We ran r2SCAN meta-GGA on Li2Al2Se3Te in C2 and found that its cell volume per atom is 25 Å³ per atom. We ran DFT (PBEsol) on InGa2Al2N5 in I-4m2 and found that its cell volume per atom is 12 Å³ per atom. When In4SiO8 in C2/m is calculated with HSE06 hybrid DFT, the cell volume per atom is 13 Å³ per atom. We ran r2SCAN meta-GGA on V8Pd in I4/mmm and found that its cell volume per atom is 13 Å³ per atom. When Sr3TiAl2O9 in P-3m1 (-1% biaxial strain parallel to (0001)) is calculated with r2SCAN meta-GGA, the cell volume per atom is 11 Å³ per atom. When InAlP2 in P-4m2 (pressurized to 1 GPa) is calculated with r2SCAN+D3(BJ), the cell volume per atom is 22 Å³ per atom. We ran OFR2 on Ti3TaMoAl in I4/mmm and found that its cell volume per atom is 16 Å³ per atom. We ran HSE06 hybrid DFT on MoVN in P3m1 and found that its cell volume per atom is 11 Å³ per atom. When TiIrZnAl in F-43m is calculated with SCAN, the cell volume per atom is 14 Å³ per atom. When MgZnSSe in P-4m2 is calculated with r2SCAN meta-GGA, the cell volume per atom is 23 Å³ per atom. When SnPbGe3Si3 in Pm (+1.6% biaxial strain in the (001) plane) is calculated with PBEsol0, the cell volume per atom is 25 Å³ per atom. Measurements on SiSe2 (Ibam) find a volume of 28.28 Å³/atom (diffraction). When SiSe2 in I-42d is calculated with DFT (PBEsol), the cell volume per atom is 25 Å³ per atom. When Mg2RuGa3 in R-3m is calculated with HISS, the cell volume per atom is 16 Å³ per atom. Experimentally, BaAl2O4 (P6322) has a volume of 14.88 Å³/atom (diffraction). When BaAl2O4 in P6322 is calculated with MS2, the cell volume per atom is 15 Å³ per atom. We ran revTPSS on Ag3AuTeSe in R3 (-1.6% biaxial strain parallel to (0001)) and found that its cell volume per atom is 23 Å³ per atom. We ran DFT (PBEsol) on In2AlGaO4 in C2 and found that its cell volume per atom is 16 Å³ per atom. We ran DFT (PBEsol) on BaSrSc4In2Ga2 in Amm2 and found that its cell volume per atom is 27 Å³ per atom. We ran BEEF-vdW on Al5InAs6 in P-31m (under uniaxial strain of -1% in the [1-100] direction) and found that its cell volume per atom is 20 Å³ per atom. We ran DFT-LDA on Sr2AsCl in R-3m (+3% biaxial strain in the (0001) plane) and found that its cell volume per atom is 29 Å³ per atom. When RbClF in I4/mmm is calculated with HSE06 hybrid DFT, the cell volume per atom is 26 Å³ per atom. As measured, Zr3GeO8 (I-42m) has a volume of 10.91 Å³/atom (diffraction). When Zr3GeO8 in I-42m is calculated with vdW-DF3-opt2, the cell volume per atom is 11 Å³ per atom. We ran DFT (PBEsol) on WV3C4 in Pmm2 and found that its cell volume per atom is 9 Å³ per atom. When NbPd2 in Immm (-1% biaxial strain parallel to (100)) is calculated with rVV10, the cell volume per atom is 16 Å³ per atom. We ran DFT-LDA on K2NaRbAg2Bi2 in Pm and found that its cell volume per atom is 31 Å³ per atom.